ordered Cd0.5Zn0.5S (#216) was studied in HSE06@PBE, where its calculated energy gap equals 2.36 eV.
Within HSE06, skutterudite IrSb3 (-1.6% uniaxial strain along [111]) is found to have a calculated energy gap of 0.70 eV.
Mo2SiN (#123) was studied in PBE, where its calculated energy gap equals 0.00 eV.
Pb2TiSnO6 (#99) was studied in HSE06, where its calculated energy gap equals 2.92 eV.
wurtzite GaAs was studied in GW (G₀W₀@PBE), where its calculated energy gap equals 0.84 eV. Measurements on GaAs (phase not stated) find a band gap of 1.43 eV (E0 gap).
2H-AlP was studied in LDA, where its calculated energy gap equals 1.80 eV. Measurements on AlP (phase not stated) find a band gap of 2.45 eV (approximate).
SrPbTi2O6 (#123) (+1.2% biaxial strain in the (001) plane) was studied in r2SCAN, where its calculated energy gap equals 2.26 eV. As measured, Pb0.5Sr0.5TiO3 (alloy) has an optical gap of 3.55 eV (film).
Within PBE, Sr3CdF8 (Pm-3m) is found to have a calculated energy gap of 4.74 eV.
Within PBE, Au3In5Sn3Sb (#38) is found to have a calculated energy gap of 0.00 eV.
zeta-Mn2N (Pbcn) (+2.4% uniaxial strain along [001]) was studied in r2SCAN, where its calculated energy gap equals 0.00 eV.
Within PBE, a sheet of GeSe (+3% biaxial strain in its plane) is found to have a calculated energy gap of 1.40 eV.
Within HSE06, ordered Si0.5Sn0.5 (#186) is found to have a calculated energy gap of 0.75 eV.
Within r2SCAN, MgNiFe4O8 (#160) (remark: not the ground state) is found to have a calculated energy gap of 0.67 eV. Experiment gives MgNiFe4O8 (alloy, Fd-3m) a band gap of 1.92 eV (nanostructure, UV-visible spectroscopy).
Within GW (G₀W₀@PBE), WMoTe4 (P-6m2) (at 1 GPa) is found to have a calculated energy gap of 0.94 eV.
Within PBEsol, Li4CoCuIn2 (#160) (+1.5% biaxial strain in the (11-20) plane) is found to have a calculated energy gap of 0.00 eV.
epsilon-FeSi (+1% biaxial strain in the (111) plane) was studied in GW (G₀W₀@PBE) (remark: doubtful: the step to a band edge, which was taken from another method's bands, may not hold here), where its calculated energy gap equals 0.17 eV. In experiments on unstrained FeSi (ε, B20, P213), the band gap is 0.06 eV.